At the SCAN level, vacancy-ordered double perovskite Cs2SnBr6 (Fm-3m) shows a calculated band gap of 1.75 eV.
According to LDA, FeB-type TiSi (Pnma) (-1% uniaxial strain along [010]) has a density of states within about 0.2 eV of the Fermi level of 0.303 states/eV per atom, an energy relative to the unstrained cell of 1.240 meV/atom and a uniaxial stress, positive in tension of -2.307 GPa.
At the WC level, B2 CoFe (Pm3̄m) (+3% strain applied along the [111] axis) shows a density of states within about 0.2 eV of the Fermi level of 0.751 states/eV per atom, a mean Fermi velocity of 3.727 10⁵ m/s, a spin polarisation near the Fermi level of -58.77 % and a largest spin moment on one atom of 2.742 μB. Experimentally, unstrained CoFe (Pm-3m) has an ordered moment of 2.9 μB (for Fe).
At the LDA level, KNa3Ga6 (I4mm) (+1.5% biaxial strain in the (001) plane) (remark: doubtful: the k-mesh, or the interpolation on it, may be too coarse) shows a density of states within about 0.2 eV of the Fermi level of 0.075 states/eV per atom.
At the GFN1-xTB (tight binding) level, GaPt₇ (Fm3̄m) shows a lowest optical phonon at the zone centre (negative if imaginary) of 67.47 cm⁻¹.
According to HSE06@PBE, a nanosheet of Mo₃SSe₅ has a calculated band gap of 2.03 eV.
At the GGA-PBEsol level, ordered Sn₀.₅Si₀.₅O₂ (Cmmm) (remark: without LO-TO splitting) shows a highest zone-center phonon frequency of 826 cm-1.
At the GGA-PBE level, MnFe₄Pt₂Ni₃ (Pm) (-0.5% strain applied along the [010] axis) shows a density of states within about 0.2 eV of the Fermi level of 0.708 states/eV per atom, a spin polarisation near the Fermi level of -40.94 %, a largest spin moment on one atom of 3.335 μB, an energy relative to the unstrained cell of 0.255 meV/atom and a uniaxial stress, positive in tension of -1.111 GPa.
At the MACE-MPA-0+D3(BJ) (machine-learned potential) level, MgZn₅O₆ (P3m1) shows a volume of 12.1 Å³/atom.
According to MS2, Cu3CoNi2P3 (Amm2) (-0.5% biaxial strain in the (010) plane) has a calculated band gap of 0.00 eV.
According to LDA, Sr₂TiNbO₆ (P4/mmm) (biaxially strained by +1.6% in the (100) plane) has a density of states within about 0.2 eV of the Fermi level of 0.217 states/eV per atom.
According to GGA-PBEsol, YSc₂InN₄ (R3̄m) (-3.6% strain along the [0001] axis, no transverse cell relaxation) has a mean electron effective mass of 0.39 m_e.
According to r²SCAN, wurtzite cadmium selenide has a calculated band gap of 1.08 eV. In experiments on it, the band gap is 1.8 eV (hexagonal).
At the optB88-vdW level, LiScMn₂O₄ (P4/mmm) (remark: not the ground state) shows a net magnetic moment of 0.80 μB/atom.
At the GGA-PBE level, Cd₃Mg₃S₄Se₂ (P3m1) shows a density of 3.734 g/cm³, a mean distance to the nearest neighbour of 2.527 Å, a lattice constant a of 4.179 Å, a lattice constant c of 20.47 Å and a mean distance from the Mg site to its 4 nearest neighbours of 2.529 Å.
According to LDA, TaNbSiGe (Pmm2) (at 3 GPa) has a density of states within about 0.2 eV of the Fermi level of 0.375 states/eV per atom.
At the GGA-PBE level, ZnCuRh₄O₈ (F4̄3m) (biaxially strained by -2.4% in the (111) plane) shows a density of states within about 0.4 eV of the Fermi level of 0.394 states/eV per atom and an energy relative to the unstrained cell of 9.749 meV/atom.
At the GGA-PBE level, a nanosheet of lead(II) fluoride (PbF₂) shows a mean distance to the nearest neighbour of 2.504 Å, a height between the outermost atoms of 1.987 Å, a lattice constant a of 3.982 Å and a mean distance from the F site to its 3 nearest neighbours of 2.504 Å.
According to GGA-PBE, defect chalcopyrite CdIn2Te4 (I-4) (on the lattice of CdGa2Te4) has a calculated smallest direct gap of 0.859 eV. Experiment gives unstrained CdIn2Te4 (I-4) a smallest direct gap of 1.25 eV (293 K, unpolarized, optical absorption).
According to r²SCAN, Ca₄AsBiO (I4mm) has a volume of 24.8 Å³/atom.
According to GGA-PBEsol, hcp cobalt (remark: doubtful) has a mean Fermi velocity of 3.352 10⁵ m/s.
At the rev-vdW-DF2 level, AlB₅Sb₆ (Pm) shows a mean distance from the Sb site to its first shell of neighbours of 2.316 Å.
At the HSE06@PBE level, 1T-tin diselenide (P3̄m1) (+1.5% strain along the [112̄0] axis, no transverse cell relaxation) shows a calculated band gap of 0.84 eV. As measured, unstrained SnSe2 (P-3m1) has an optical gap of 1.21 eV (300 K, piezoreflectance).
According to PBE+U, CaFe₂F₈ (I422) has a lattice constant a of 5.219 Å and a lattice constant c of 10.94 Å.